Calculated properties

Formula & Space group & System & Theory & Remark & Result & lab value \\
\hline
SrAgZn₂In & Imm2 & - & r2SCAN & - & electronic DOS in a window of about ±0.2 eV centered on the Fermi energy 0.489 states/eV per atom; free-carrier plasma energy averaged over all directions 5.873 eV; directionally averaged resistivity–mean free path product 12.00 10⁻¹⁶ Ω m² & - \\
GaAl2P2Sb & I-4m2 & - & MS2 & - & volume 23.1 A^3/atom & - \\
Ti₂W & I4/mmm & -1.5% (001) biaxial strain & HSE06 & - & calculated energy band gap 0.00 eV & - \\
V3Cr & P4/mmm & - & PET-OMat-S (machine-learned potential) & - & lowest zone-centre optic mode frequency (negative when imaginary) 142.7 1/cm & - \\
hexagonal MoP & - & +2% (112̄0) biaxial strain & r2SCAN & - & volume 14.8 A^3/atom & unstrained MoP (P-6m2): volume = 14.35 Å³/atom (diffraction) \\
Ca₂Li₃ & P3̄m1 & - & r2SCAN & - & ρ_calc 1.072 g/cm³; average nearest-neighbor distance 2.997 Å; cell parameter a 4.612 Å; unit-cell edge length c 8.493 Å; mean first-shell distance at the Li site 3.032 Å & - \\
ordered Sn₀.₆₂₅Si₀.₃₇₅ & Cm & - & PBEsol & - & E_form 0.13 eV/atom & - \\
K₂Rb₂SeSO₆ & P3m1 & - & PBEsol & - & GH 8.67 GPa; aggregate Young's modulus Y (VRH) 23.43 GPa; C11 48.23 GPa; C12 23.12 GPa; C13 17.10 GPa; C33 32.30 GPa & - \\
Cd₄MgBeS₂Se₄ & Cm & - & PBEsol & - & calculated energy band gap 0.95 eV & - \\
WNi₄Cu & F4̄3m & - & PBEsol & - & bulk modulus 252 GPa & - \\
Sr₃BAsO₃ & P6₃/mmc & - & PBEsol & - & calculated energy band gap 1.90 eV & - \\
AgTlSe & Pnma & - & PBEsol & without LO-TO splitting & top zone-centre optical mode 161 1/cm & - \\
ordered Mg₀.₅Cd₀.₅S & R3m & uniaxially strained by +0.5% along [0001] & PBEsol & - & lowest zone-centre optic mode frequency (negative when imaginary) 58.99 1/cm; lattice thermal conductivity at 300 K, averaged over x, y and z 12.04 W/(m K); in-plane (⊥ c) lattice thermal conductivity at 300 K 13.49 W/(m K); κL along the c axis at 300 K 9.132 W/(m K); mean κ_lat of the monoisotopic crystal at T = 300 K 12.47 W/(m K) & - \\
TaCu2 & Immm & - & HSE06 & - & E_form 0.19 eV/atom & - \\
HfSi₂C₃ & Imm2 & - & r2SCAN & - & lowest zone-centre optic mode frequency (negative when imaginary) 166.1 1/cm & - \\
φ-AgIn₂ & - & -3% (001) biaxial strain & r2SCAN & - & ρ_calc 8.558 g/cm³; average nearest-neighbor distance 2.910 Å & - \\
RuPtGaAl & F4̄3m & - & HSE06 & - & E_form -0.87 eV/atom & - \\
ordered Al₀.₂₅In₀.₇₅P₀.₇₅As₀.₂₅ & Pm & - & r2SCAN+rVV10 & - & calculated energy band gap 1.26 eV & - \\
RbCsMgBrCl₃ & I4mm & +3% (001) biaxial strain & r2SCAN & - & E_strained − E_unstrained 7.382 meV per atom; average in-plane normal stress (+ tensile, − compressive) 1.162 GPa & - \\
ZnGe₃O₄ & Pmm2 & - & LDA & - & electron effective mass m* 0.68 m_0 & - \\
ordered Ga₀.₂₅Sc₀.₅Al₀.₂₅N & Cm & - & MACE-MPA-0 (machine-learned potential) & - & GH 110.2 GPa; aggregate Young's modulus Y (VRH) 280.9 GPa; ω_max(Γ) of the simulation cell 630.9 1/cm; enthalpy of mixing ΔH_mix from the C2/m end members GaAl₃N₄ and GaSc₃N₄ 49.25 meV per atom; νH 0.274; longitudinal sound velocity vl (polycrystalline) 8.549 km/s & - \\
Ge₄S₇O & P1 & - & r2SCAN & - & lowest zone-centre optic mode frequency (negative when imaginary) 48.46 1/cm & - \\
CsLiSO₄ & F4̄3m & in the unit cell of CsLiSeO₄ & r2SCANh & - & calculated minimum direct band gap 6.449 eV & - \\
Cs₃SO₄F & P4̄3m & - & PBEsol+D4 & - & E_form -2.15 eV/atom & - \\